When SrPbSn₂O₆ (P4/mmm, No. 123) is calculated with DFT (LDA), the calculated smallest direct gap is 2.018 eV.
When WMoTe4 (P-3m1) (-0.75% biaxial strain in the (0001) plane) is calculated with HSE06@PBE, the calculated smallest direct gap is 1.523 eV.
We ran DFT-HSE06 on In2AlP3 (P3m1) and found that its calculated smallest direct gap is 1.823 eV.
When Cs₂CdSeSO₆ (R3m, No. 160) is calculated with DFT-r2SCAN, the calculated smallest direct gap is 4.046 eV.
We ran PBE0 on HfSnS₄ (P3m1, No. 156) (+2% biaxial strain in the (0001) plane, other dimensions held) and found that its calculated smallest direct gap is 3.302 eV.
We ran HSE06@PBE on quartz-type aluminum orthoarsenate (on the lattice of AlPO4) and found that its calculated smallest direct gap is 5.998 eV.
When K₂Au₄CdS₄ (Ibam, No. 72) (+0.5% biaxial strain in the (010) plane) is calculated with PBE+D3(BJ), the calculated smallest direct gap is 2.100 eV.
We ran RPBE on a free-standing 2D crystal of ordered Hf₀.₆Zr₀.₄S₂ (+1.5% uniaxial strain along a shortest lattice vector) and found that its calculated smallest direct gap is 1.322 eV.
We ran PBE0@PBE on paraelectric SnPS₃ and found that its calculated smallest direct gap is 3.280 eV.
We ran rVV10 on InB₃N₄ (Imm2, No. 44) (at 3 GPa) (remark: doubtful: the gap is so narrow that the bands may be crossed or inverted) and found that its calculated smallest direct gap is 0.307 eV.
We ran TASK on Cd2SSe (P3m1) (on the lattice of Hg2SSe) and found that its calculated smallest direct gap is 2.182 eV.
When YCu₂GaO₄ (P-3m1, No. 164) is calculated with HSEsol, the calculated smallest direct gap is 2.951 eV.
When ZrSnSSe₃ (P3m1, No. 156) (+2.4% biaxial strain in the (0001) plane) is calculated with HSE06@PBE, the calculated smallest direct gap is 1.867 eV.
We ran PBE0 on rock-salt magnesium monosulfide and found that its calculated smallest direct gap is 5.632 eV.
When Li₄HfCO₆ (C2, No. 5) (at 16 GPa) is calculated with PBE0@PBE, the calculated smallest direct gap is 7.212 eV.
We ran DFT-PBEsol on HfSnO4 (P-4m2) and found that its calculated smallest direct gap is 1.794 eV.
When rutile-type zirconium(IV) oxide (+0.5% biaxial strain in the (001) plane) is calculated with DFT-PBE, the calculated smallest direct gap is 3.644 eV. In experiments on unstrained ZrO2 (monoclinic, P21/c), the smallest direct gap is 5.3 eV (electron energy loss spectroscopy).
When ordered Sn₀.₂₅Si₀.₇₅ (Pmn2₁, No. 31) is calculated with PBE0@PBE, the calculated smallest direct gap is 1.369 eV.
We ran HSE06@PBE on Al2InGaO6 (R3) (-0.8% uniaxial strain along [11-20]) and found that its calculated smallest direct gap is 4.813 eV.
We ran WC on ordered Hf₀.₅Zr₀.₅O₂ (I4₁/a, No. 88) and found that its calculated smallest direct gap is 4.211 eV.
We ran DFT-PBEsol on cubic PbZrO3 (Pm-3m) and found that its calculated smallest direct gap is 2.314 eV.
When YIn2Ga9N12 (P1) (+3% biaxial strain in the (010) plane) is calculated with HSE06@PBE, the calculated smallest direct gap is 1.897 eV.
We ran HSE06@PBE on Pb2SO5 (C2/m) (+2% biaxial strain in the (001) plane, other dimensions held) and found that its calculated smallest direct gap is 4.485 eV.
We ran HSE06@PBE on Zn4S3Se (P3m1) (+1% uniaxial strain along [11-20]) and found that its calculated smallest direct gap is 2.686 eV.